Calculations on the (100) surface of ZrTiN in Pmn21 (7.8 Å film) with PBE yield a work function of 3.03 eV.
Calculations on a neutral missing Br atom (v(Br)) in ordered AgCl0.5Br0.5 in R-3m (under -1.5% of biaxial strain in the (0001) plane ({111} on the underlying cubic axes), 28-atom cell) with PBE yield a mean outward shift of the defect site's first shell of neighbours of 0.489 Å and a largest shift of a host atom of 0.629 Å.
Calculations on Cs2TiBrI2Cl3 in Cm with optB88-vdW yield a hole mass (harmonic mean over directions) of 0.637 m_e and an energy of mixing from Cs2TiBrI5 and Cs2TiBrCl5 in the I4mm structure of 19.61 meV/atom.
With MACE-MPA-0 (machine-learned potential), we obtain for Ni5Co3Nb3 in Cm an energy of formation of -0.19 eV per atom.
Calculations on Cl on the Se site (Cl(Se)) in 2H-WSSe in P63mc (1 in 8) with MACE-MPA-0+D3(BJ) (machine-learned potential) yield a substitution energy of 0.16 eV.
Calculations on an ordered Mg0.75Zn0.25Se(11-20) slab in R-3m (7.6 Å film) with PBE+D3(BJ) (remark: doubtful: it includes the strain energy of another functional's geometry) yield a surface energy of 0.97 J/m².
Calculations on P on the Ge site (P(Ge)) (site 1 of 2) in ordered Si2.5Ge1.5C in C2 (1 in 9) with PBE yield a substitution energy of 0.56 eV.
With PBEsol, we obtain for an AgLiCl2(11-20) slab in R-3m (7.4 Å film) a mean distance to the nearest neighbour of 2.431 Å, a distance between the film's outermost nuclei of 5.781 Å and a shortest distance between two atoms of 2.316 Å.
Calculations on a sheet of Bi2Sb2S3Te3 in Cm (2 layers) with SCAN yield an ionization potential of 5.32 eV.
With SCAN, we obtain for a CsCl-type RuSi(110) slab in Pm-3m (12.5 Å film) a work function of 4.97 eV.
Calculations on a freestanding sheet of α-GeSe in Pnma (1 layer) with rev-vdW-DF2 yield an electron affinity of 3.54 eV. Experiment gives GeSe (Pnma) an electron affinity of 4.27 eV (ionisation energy less the band gap).
With PBE+D3, we obtain for an ordered Cd0.5Hg0.5Te(11-20) slab in P3m1 (9.2 Å film) an ionization potential of 5.17 eV.
With PBE, we obtain for the (110) surface of Heusler Ni2MnSn in Fm-3m (4.3 Å film) a mean distance to the nearest neighbour of 2.516 Å, a distance between the film's outermost nuclei of 2.662 Å and a shortest distance between two atoms of 2.469 Å.
With PBEsol, we obtain for an AlGaNiRu(110) slab in P4mm (4.2 Å film) a density of states within about 0.2 eV of the Fermi level of 0.851 states/eV per atom.
Calculations on a (100) slab of ordered Hf0.5Zr0.5Si (about 11 Å thick (on the ordered crystal's own axes), with Ti for the outermost Zr) with PBE yield a mean distance to the nearest neighbour of 2.598 Å, a height between the outermost atoms of 9.011 Å and a distance from a replaced site to the nearest atom of the rest of the film of 2.540 Å.
Calculations on an ordered NbAs0.5P0.5(010) slab in Imm2 (8.5 Å film) with PBEsol yield a density of states within about 0.2 eV of the Fermi level of 0.715 states/eV per atom.